DFT results

When Hg3Cd4MgSe8 (P3m1) (in the MgCd4Hg3S8 lattice) is calculated with DFT (PBEsol) (remark: doubtful: the gap is so narrow that the bands may be crossed or inverted), the calculated band gap is 0.07 eV. We ran r2SCAN meta-GGA on wurtzite CdO (P63mc) (+3% biaxial strain in the (10-10) plane) (remark: doubtful: the gap is so narrow that the bands may be crossed or inverted) and found that its calculated band gap is 0.11 eV. Experiment gives unstrained CdO (rock-salt, Fm-3m) a band gap of 0.8 eV (298 K, indirect). We ran DFT (PBEsol) on lonsdaleite silicon ([0001] axis strained by +1%, remaining dimensions unchanged) and found that its energy relative to the unstrained cell is 1.254 meV/atom and its uniaxial stress, positive in tension is 2.069 GPa. When shcherbinaite (vanadium pentoxide) ((001) plane strained biaxially by -1%) is calculated with HSE06+BSE, the binding energy of the lowest direct exciton is 1.235 eV and the energy of the lowest bright exciton is 2.949 eV. When Ba2SbBr (P4/mmm) is calculated with SOGGA, the formation energy is -1.51 eV per atom. We ran r2SCAN meta-GGA on RuNbSi2 (P4/nmm) and found that its lowest optical phonon at the zone centre (negative if imaginary) is 117.7 cm⁻¹. We ran optB88-vdW on Pt2MoS6 (C2/m) and found that its net magnetic moment is 0.20 μB per atom. We ran CHGNet 0.3.0+D3(BJ) (machine-learned potential) on Ba5P4 (Cmce) (+1.5% biaxial strain in the (001) plane) and found that its energy relative to the unstrained cell is 1.573 meV/atom and its mean in-plane stress, positive in tension is 0.458 GPa. When GaCd3Sr (I4mm) is calculated with r2SCAN meta-GGA (remark: without LO-TO splitting), the highest zone-center phonon frequency is 178 cm⁻¹. When Al2PtRu (P4/mmm) is calculated with DFT (PBEsol), the formation energy is -0.93 eV per atom. We ran DFT (PBEsol) on Ca3BaO4 (Pm-3m) and found that its calculated band gap is 2.11 eV. We ran PET-OMAD-S (machine-learned potential) on ScInS2 (P63/mmc) and found that its bulk modulus is 53 GPa. We ran r2SCAN meta-GGA on CrRb2H5 (P4/mmm) (remark: not the ground state; doubtful) and found that its mean electron effective mass is 0.77 electron masses. We ran HISS on ZrTe3 (zirconium tritelluride) (P21/m) and found that its density of states within about 0.4 eV of the Fermi level is 0.181 states/eV per atom. When Y2SiS (P4/mmm) is calculated with HSEsol, the elastic constant C33 is 223.6 GPa, the elastic constant C44 is 44.55 GPa, the Poisson's ratio (Hill average) is 0.229, the longitudinal speed of sound in a polycrystal is 6.029 km/s, the transverse speed of sound in a polycrystal is 3.576 km/s and the elastic Debye temperature is 418.4 K. When AuMnSc2C (P4/mmm) (P = 4 GPa) is calculated with MACE-MPA-0 (machine-learned potential) (remark: not the ground state), the lowest optical phonon at the zone centre (negative if imaginary) is 64.01 cm⁻¹. We ran HISS on Au3Al (Pm-3m) and found that its density of states within about 0.2 eV of the Fermi level is 0.248 states/eV per atom and its mean Fermi velocity is 13.63 10⁵ m/s. When hcp Au (P63/mmc) (+1% uniaxial strain along [11-20]) is calculated with DFT (PBEsol), the volume is 17.1 Å³ per atom. Measurements on unstrained Au (P63/mmc) find a volume of 17.77 Å³/atom (diffraction). We ran SCAN+rVV10 on GaAlCuS3Br (Cm) (remark: doubtful: it includes the strain energy of another functional's geometry) and found that its energy of mixing from CuGa2S3Br and CuAl2S3Br in the Cm structure is -3.398 meV/atom. We ran DFT (PBEsol) on In4P3Sb (Amm2) (+1.5% biaxial strain in the (100) plane) and found that its volume is 28.1 Å³ per atom. When ReK2RbO4 (I-4) ((001) plane strained biaxially by +1.6%) is calculated with HSE06 hybrid DFT (remark: without LO-TO splitting), the highest zone-center phonon frequency is 876 cm⁻¹. We ran PBEsol+DMFT on RhRu (Pmma) and found that its largest lasting moment of a d shell in the paramagnet is 0.153 μB, its largest instantaneous moment of a d shell is 1.614 μB and its mass enhancement of the quasiparticles is 1.219. When BaAgSn (P4/nmm) is calculated with HSE06 hybrid DFT, the formation energy is -0.47 eV per atom. We ran BEEF-vdW on SnPbSeS (Pmm2) ((100) plane strained biaxially by +3%) (remark: without LO-TO splitting) and found that its highest zone-center phonon frequency is 206 cm⁻¹.